[PBE0] Mo₃WO₁₂ [No. 6]: calculated Eg^dir = 4.325 eV
[LDA] ZrHf₃O₈ [No. 38]: calculated Eg^dir = 4.383 eV
[GLLB-SC] CsTlCl₃ (cesium thallium trichloride) [No. 225], -3% biaxial strain in the (001) plane, other dimensions held: calculated Eg^dir = 1.794 eV
[HSE06@PBE] AlGaIn₂O₆ [No. 8]: calculated Eg^dir = 2.966 eV
[PBE0@PBE] ZrSi₂O₆ [No. 21], +3% shear strain between [001] and [100]: calculated Eg^dir = 7.717 eV
[PBE+D3(BJ)] SnZnO2 [Pm]: calculated Eg^dir = 0.693 eV
[rev-vdW-DF2] In3Ga2AlP6 [P3m1], +1.2% biaxial strain in the (0001) plane: calculated Eg^dir = 0.603 eV
[r2SCAN] paraelectric LN: calculated Eg^dir = 3.021 eV [lab value: LiNbO3 (R3c): smallest direct gap 4.12 eV (optical absorption)]